First-principles data

Within DFT-HSE06, NbCuO$_{3}$ (C2/m) is found to have a calculated band gap E$_{g}$ of 2.2 eV. In experiments on it, the band gap is 2.0 eV.
Sc$_{4}$P$_{3}$S (Cmmm) was studied in isotropic Eliashberg theory in r2SCAN, where its superconducting transition temperature from isotropic Eliashberg theory equals 0.0 K.
Within r2SCAN+rVV10, a (11$\bar{2}$4) slab of AuRbTe (P6$_{3}$/mmc) is found to have a surface energy γ of 0.3 J m⁻².
The (101) surface of Tl2SnO3 (Pnma) was studied in DFT-r2SCAN, where its E$_{vac}$ − E$_{VBM}$ equals 4.7 eV.